Computed values

In experiments on Co3Ta (Pm-3m), a = 3.67 Å (diffraction) and the density is 12.25 g/cm³ (α, Cu3Au type, X-ray density, metastable phase, X-ray diffraction). r²SCAN predicts that L12 Co₃Ta [Pm-3m] has an a-axis length of 3.600 Å, a crystal density of 12.73 g cm⁻³, a ⟨dNN⟩ of 2.546 Å, a shortest Co–X distance (X in the first shell) of 2.546 Å and a largest Co–ligand distance in the first coordination shell of 2.546 Å.
r²SCAN predicts that As₂CdP₂Sn₂Zn [C2] has an effective mass of electrons of 0.04 m_0.